We ran r2SCAN on tetragonal Al4Zn3Ba in #123 and found that its volume per atom is 20.2 Å^3/atom.
We ran r2SCAN on BaLuO6Br in P312 and found that its volume per atom is 15.7 Å^3/atom.
When tetragonal In2Pd in #123 is calculated with SevenNet-l3i5 (machine-learned potential), the volume per atom is 22.2 Å^3/atom.
When YAl2Ga2 in I4/mmm is calculated with HSE06, the volume per atom is 19.8 Å^3/atom.
When tetragonal Ru3MoSi2 in #123 is calculated with PBEsol, the volume per atom is 12.9 Å^3/atom.
We ran TM on tetragonal Hf2Te in #139 and found that its volume per atom is 21.1 Å^3/atom.
We ran r2SCAN+rVV10 on tetragonal AlNi2AgO4 in #121 ((110) in-plane biaxial strain of -1.2%) and found that its volume per atom is 11.7 Å^3/atom.
When cubic ordered Sc0.75In0.25N in #221 (at 6 GPa) is calculated with r2SCAN, the volume per atom is 11.5 Å^3/atom.
When tetragonal AlNi6Zr in #123 (at 8 GPa) is calculated with EAM (force field), the volume per atom is 11.8 Å^3/atom.
When dehydroxylated pyrophyllite (Al2Si4O11) in #2 is calculated with HSE06+D3(BJ), the volume per atom is 12.7 Å^3/atom. Experiment gives it a volume of 13.06 Å³/atom (diffraction).
We ran PBEsol on monoclinic magnesium metavanadate in #12 (at 16 GPa) and found that its volume per atom is 9.7 Å^3/atom. When MgV2O6 (C2/m) at ambient pressure is measured, the volume is 11.28 Å³/atom (diffraction).
We ran PBEsol on rhombohedral BiLiTe2 in #166 and found that its volume per atom is 28.5 Å^3/atom.
We ran PET-OMat-S (machine-learned potential) on rhombohedral ordered Sn0.4Si0.1Ge0.5 in #160 and found that its volume per atom is 28.4 Å^3/atom.
When rock-salt CdS in Fm-3m (+1% biaxial strain in the (110) plane) is calculated with LDA, the volume per atom is 19.7 Å^3/atom. As measured, unstrained CdS (F-43m) has a volume of 24.81 Å³/atom (diffraction).
When trigonal Cr2SrSb2 in #164 is calculated with PET-OMat-S (machine-learned potential), the volume per atom is 28.2 Å^3/atom.
We ran PET-OMat-S (machine-learned potential) on tetragonal Hg2Cd2SnSe5 in #119 and found that its volume per atom is 32.0 Å^3/atom.